Simulation summary

Compound; Symmetry; System; Functional; Result; measured
TiV4B4P3; No. 187; -; r²SCAN+rVV10; total magnetic moment per atom 0.00 μB/atom; -
CsNb(PO4)2; No. 12; -; r2SCAN meta-GGA; average volume per atom 16.9 Å3/atom; volume 16.70 Å³/atom (diffraction)
K2LiAlH3F3; No. 166; -; HSE06 hybrid DFT; calculated E_g 4.75 eV; -
HgGa2Se2; No. 187; -; r²SCAN+rVV10; ΔE_f -0.50 eV atom⁻¹; -
BaAgPb3; I4mm; -; DFT-LDA; average volume per atom 29.7 Å3/atom; -
Li4AgCl5; R-3m; -; r²SCAN+rVV10; "electron effective mass for density of states calculations 0.98 m_e; electron effective mass in the lightest direction 0.61 m_e; heaviest principal electron mass 6.56 m_e; splitting between the lowest and next conduction bands at the conduction band minimum 2.47 eV; density of states effective mass of holes m_dh 9.00 m_e; hole effective mass in the lightest direction 4.07 m_e"; -
SrGa2S4; Cccm; temperature: 300; Boltzmann equation in PET-MAD, on a structure that the potential relaxed and DFT didn't; "off-diagonal fraction κ_OD/κ_L at room temperature (phonon Boltzmann transport, MLFF) 5 %; four-phonon scattering rate normalized to the total rate for heat-carrying phonons at room temperature (BTE with MLP force constants) 7 %; MFP below which phonons contribute 50% of κ_lat at room temperature (ML potential, BTE) 26.3 nm"; -
OsSbP; No. 31; -; r2SCAN meta-GGA; "electronic contribution to the dielectric constant 18.41; lowest optical phonon frequency at Γ 104 cm⁻¹; ω_max(Γ) with LO–TO splitting 463 cm⁻¹"; -
delafossite LaCuO2; R-3m; -; r²SCAN, of the electrons alone, at long wavelengths; "refractive index 2.138; double refraction 0.138"; -
Ba2PdH6; No. 12; -; r²SCAN+rVV10; "volumetric mass density 4.75 g/cm3; ΔE vs. competing phases 51 meV per atom; atomization energy per atom 3.08 eV atom⁻¹"; -
Y2PoS; No. 166; -; DFT (PBEsol); intrinsic resistivity at 300 K 58.2 μΩ·cm; -
Zr3O; No. 182; -; r2SCAN meta-GGA; average volume per atom 18.0 Å3/atom; Zr3O (R-3c): volume 17.83 Å³/atom (diffraction)
Tl2Se3(PF6)2; P1; -; r²SCAN+rVV10; average volume per atom 17.6 Å3/atom; -
Cs5GeP3; No. 189; -; r2SCAN meta-GGA; total magnetic moment per atom 0.00 μB/atom; -
BaBeGeO4; No. 82; -; r²SCAN, of the electrons alone, at long wavelengths; "refractive index 1.726; double refraction 0.011"; -
K4MgI6; No. 229; -; r²SCAN+rVV10; total magnetic moment per atom 0.00 μB/atom; -
Ra3Ba; Pm-3m; -; DFT (PBEsol); "ω_ln 4.2 meV; product λ⟨ω²⟩ of EPC constant and mean square phonon frequency 8 meV²"; -
A15 Mo3Ge; Pm-3n; -; r2SCAN meta-GGA; total magnetic moment per atom 0.00 μB/atom; -
WMo2Te6; No. 160; -; HSE06+D3; calculated E_g 0.89 eV; -
BaSrNCl; No. 11; -; HSE06 hybrid DFT; calculated E_g 2.32 eV; -
Zn2P2Se6; C2/m; -; r²SCAN+rVV10; ε_s 15.3; -
Na2Pb2O5; No. 63; temperature: 300; r2SCAN meta-GGA; "largest principal value of the r2SCAN BTE lattice thermal conductivity tensor at room temperature 6.83 W/m-K; direction-averaged phonon thermal conductivity of the isotopically pure crystal at room temperature from the Boltzmann transport equation with r2SCAN 3.57 W/m-K; 4ph scattering rate Γ_4ph normalised by the total rate for heat-carrying modes at room temperature (BTE with r2SCAN force constants) 13 %; phonon MFP at 50% of cumulative κ_L at room temperature from the Boltzmann transport equation with r2SCAN 10.9 nm; r2SCAN-BTE κ_l ∥ a at room temperature 6.83 W/m-K; lattice thermal conductivity along the b axis at room temperature (BTE, r2SCAN) 1.59 W/m-K"; -
CaMnPtGe2; No. 129; -; r2SCAN meta-GGA; "volumetric mass density 7.56 g/cm3; ΔE vs. competing phases 25 meV per atom; atomization energy per atom 4.42 eV atom⁻¹; DOS(E_F) 0.36 per eV per atom"; -
IrZn2; No. 123; -; DFT (PBEsol); "product λ⟨ω²⟩ of EPC constant and mean square phonon frequency 53 meV²; ω_ln 13.2 meV"; -
Mg4ScPS4; No. 8; -; HSE06 hybrid DFT; calculated E_g 1.09 eV; -
KAcO2; P63/mmc; -; r2SCAN meta-GGA; "bulk modulus 61 GPa; shear modulus of elasticity 26 GPa; elastic modulus 69 GPa"; -
K2SrCoH5; No. 107; -; r2SCAN meta-GGA; "largest atom-resolved magnetic moment 0.45 μ_B; spontaneous magnetization 0.00 T; energy of the lowest non-ferromagnetic order relative to the ferromagnetic state -15 meV per magnetic atom"; -
Cs2TiS3; Cmcm; -; G0W0@r²SCAN; "minimum direct band gap E_g (G0W0 on r2SCAN) 2.68 eV; lowest direct bandgap relative to the fundamental bandgap (one-shot GW from r2SCAN) 0.00 eV"; -
TlCrSn2Se6; No. 12; -; r²SCAN+rVV10; calculated E_g 0.61 eV; -
SrIn2O4; No. 227; -; r2SCAN meta-GGA; ε_∞ (r2SCAN) 3.78; -
ZnSc2Se4; No. 62; -; r2SCAN meta-GGA; ε_s 18.6; -
RuOsAu3Al3; No. 99; -; r2SCAN meta-GGA; intrinsic resistivity at 300 K 10.4 μΩ·cm; -